Computed values

Compound, Symmetry, Case, experiment, Theory, Remark, Result
BaLiSF, P4/nmm, -, -, r2SCAN+D4, -, static relative permittivity 10.4
RbIF2, P63/mmc, -, -, r²SCAN, -, E_form -2.05 eV per atom
A15 Fe, Pm-3n, -, -, MEAM (force field), without LO-TO splitting, highest phonon wavenumber at q = 0 (without LO–TO splitting) 378 cm⁻¹
AlB3N4, P-4m2, -, -, CHGNet 0.3.0 (machine-learned potential), -, volume per atom 7.0 Å³ per atom
B2 TiCo, Pm-3m, "+3% biaxial strain in the (110) plane, other dimensions held", -, PET-OMat-S (machine-learned potential), without LO-TO splitting, highest phonon wavenumber at q = 0 (without LO–TO splitting) 200 cm⁻¹
GaInNSb, P21/m, -, -, GGA-PBEsol, -, E_form 0.07 eV per atom
GaAuZr4N2, P-6m2, -, -, DFT-LDA, -, density of states within about 0.2 eV of the Fermi energy 0.512 states/eV per atom
ScK2CsP2O8, P-3m1, -1.2% uniaxial strain along [11-20], "unstrained ScK2CsP2O8 (P-3m1): volume = 14.72 Å³/atom (293 K, diffraction)", PET-OMAD-S (machine-learned potential), -, volume per atom 14.5 Å³ per atom
SnCoCe3, Pm-3m, -, -, optB86b-vdW+U, -, density of states within about 0.2 eV of the Fermi energy 3.511 states/eV per atom; spin polarisation in the vicinity of the Fermi level 58.83 %; maximum spin magnetic moment on a single atom 0.592 μB
Pb3Si3Ge2, Pmm2, -, -, PET-MAD-S 1.6 (machine-learned potential), -, B0 54 GPa
wurtzite-stannite Cu2MgSiS4, -, -, -, HSE06+BSE, -, refractive index at 589 nm including excitonic effects 2.635
LiIn2AsS2, I-4m2, -, -, GAM, -, volume per atom 26.0 Å³ per atom
GaHf2N, P63/mmc, +0.5% uniaxial strain along [1-100], -, PET-OMat-S (machine-learned potential), -, volume per atom 15.6 Å³ per atom
ordered PbS0.4Te0.6, C2/m, -, -, PET-OMat-S (machine-learned potential), -, volume per atom 31.9 Å³ per atom
AlBP2, P-4m2, -, -, HSE, -, volume per atom 15.7 Å³ per atom
InGaAu2Ba, F222, -, -, HSE, -, volume per atom 25.1 Å³ per atom
GeSe2, C2221, -, -, GGA-PBEsol, -, lowest zone-center optical phonon frequency (negative if imaginary) -37.21 cm⁻¹
CdAgLaSb2, P3m1, -, -, PET-OMat-S (machine-learned potential), -, volume per atom 29.2 Å³ per atom
Rb3KO2, P-4m2, -, -, GGA-PBEsol, without LO-TO splitting, highest phonon wavenumber at q = 0 (without LO–TO splitting) 285 cm⁻¹
WSc2N4, Fddd, -, -, r²SCAN, -, me* 0.40 mₑ
LaGaTeSe, Pmc21, -, -, DFT-LDA, -, volume per atom 25.2 Å³ per atom
Na2HfI6, R-3, -, -, PET-OMat-S+D3(BJ) (machine-learned potential), -, lowest zone-center optical phonon frequency (negative if imaginary) 28.20 cm⁻¹
HP-Bi2O3, -, +1.6% biaxial strain in the (10-10) plane, unstrained Bi2O3 (P-421c): volume = 16.88 Å³/atom (diffraction), DFT-LDA, -, volume per atom 15.6 Å³ per atom
AlGa3In2P6, P3m1, -, -, GFN1-xTB (tight binding), -, lowest zone-center optical phonon frequency (negative if imaginary) 35.03 cm⁻¹